Calculated properties

La₅Sn₃ [#193], (101̄0) plane strained biaxially by +1%
functional: MACE-MPA-0 (machine-learned potential)
cell volume per atom: 34.2 Å^3/atom

BGeLiO₄ [#82], (001) plane strained biaxially by -1.2%
functional: r2SCAN+D3(BJ)
cell volume per atom: 9.7 Å^3/atom
experiment: unstrained BGeLiO4 (I-4): volume 9.99 Å³/atom (diffraction)

CuLa₄LiO₈ [#65]
functional: SevenNet-0+D3(BJ) (machine-learned potential)
cell volume per atom: 12.9 Å^3/atom
experiment: volume 12.96 Å³/atom (diffraction)

O₆Pb₂TiZr [#99], (100) plane strained biaxially by -2.4%
functional: PBE
cell volume per atom: 13.8 Å^3/atom

Ca₂O₃Zn [#71]
functional: PBE
cell volume per atom: 12.8 Å^3/atom

Cs-I
functional: r2SCAN
cell volume per atom: 122.6 Å^3/atom
experiment: volume 111.66 Å³/atom (78 K, diffraction)

N₂ScY [#123]
functional: PW91
cell volume per atom: 13.2 Å^3/atom

Cu₂InO₄Sc [#164]
functional: PBEsol
cell volume per atom: 13.1 Å^3/atom

Al [#229]
functional: PBE
cell volume per atom: 16.9 Å^3/atom
experiment: Al (Fm-3m): volume 16.41 Å³/atom (diffraction)

CrF₆FeNa₂ [#12], (001) plane strained biaxially by -1%
functional: PBE
cell volume per atom: 12.3 Å^3/atom

B₂C₂Cd₃Pb₃ [#187], at p = 8 GPa
functional: PET-OMAD-S (machine-learned potential)
cell volume per atom: 17.5 Å^3/atom

SnSi3O8 [C2/m]
functional: rigid-ion Morse (force field)
cell volume per atom: 9.2 Å^3/atom